First-principles data

According to r2SCAN, Tl2CrF6 (space group P-3m1) has a ΔEf of -2.49 eV/atom.
At the HSE06 level, LiLaAg2P2 (space group P-3m1) shows a ΔEf of -0.82 eV/atom.
At the r²SCAN+rVV10 level, Na2CuBe3As3 (space group #44) shows a ΔEf of -0.31 eV/atom.
According to r2SCAN, YRuSi (space group #129) (no spin) has a ΔEf of -0.89 eV/atom.
According to r²SCAN+rVV10, Hf3Zr3N8 (space group #166) has a ΔEf of -1.86 eV/atom.
According to PBE, ReMnB4 (space group #187) has a ΔEf of -0.38 eV/atom.
According to HSE06, K2Ba2OTe2 (space group #139) has a ΔEf of -1.73 eV/atom.
According to r²SCAN+rVV10, Cr3SeBr7 (space group #156) has a ΔEf of -1.03 eV/atom.
At the r²SCAN+U level, Mn2V3O8 (space group #12) shows a ΔEf of -2.35 eV/atom.
According to r2SCAN, Pb3WO6 (space group #7) has a ΔEf of -1.72 eV/atom.
According to PBE, NiSn2 (space group #205) has a ΔEf of -0.05 eV/atom.
At the r²SCAN+U level, Li4Fe3CrO8 (space group #166) shows a ΔEf of -2.04 eV/atom.
According to r²SCAN+rVV10, double perovskite Ca2FeIrO6 has a ΔEf of -2.14 eV/atom.
At the r²SCAN+rVV10 level, K2Zn3InAs4 (space group #8) shows a ΔEf of -0.45 eV/atom.
According to r²SCAN+rVV10, BaMnZnAs2 (space group #129) has a ΔEf of -0.91 eV/atom.
At the LDA level, La2GaGe2 (space group Cmcm) shows a ΔEf of -0.81 eV/atom.
According to PBE, MgNi11H6 (space group #164) has a ΔEf of -0.01 eV/atom.
At the r²SCAN+U level, Sr2CoMoO6 (space group #14) shows a ΔEf of -2.50 eV/atom. Experimentally, Sr2CoMoO6 (I4/m) has a formation enthalpy of -2423 kJ/mol (powder, 298.15 K, drop solution calorimetry).
At the PBE level, monoclinic zirconia (space group #14) shows a ΔEf of -3.42 eV/atom. When it is measured, the formation enthalpy is -1100 kJ/mol (monoclinic, 298 K).
According to PBE, ZrIrSi (space group #62) (no spin) has a ΔEf of -1.12 eV/atom.
At the PBE level, YNiIn2 (space group #63) shows a ΔEf of -0.46 eV/atom.
At the r²SCAN+U level, NiGaF6 (space group #149) shows a ΔEf of -2.33 eV/atom.
At the PBE level, Fe2ScS4 (space group #12) shows a ΔEf of -0.89 eV/atom.
At the r²SCAN+rVV10 level, PdPtAg2 (space group #166) shows a ΔEf of -0.08 eV/atom.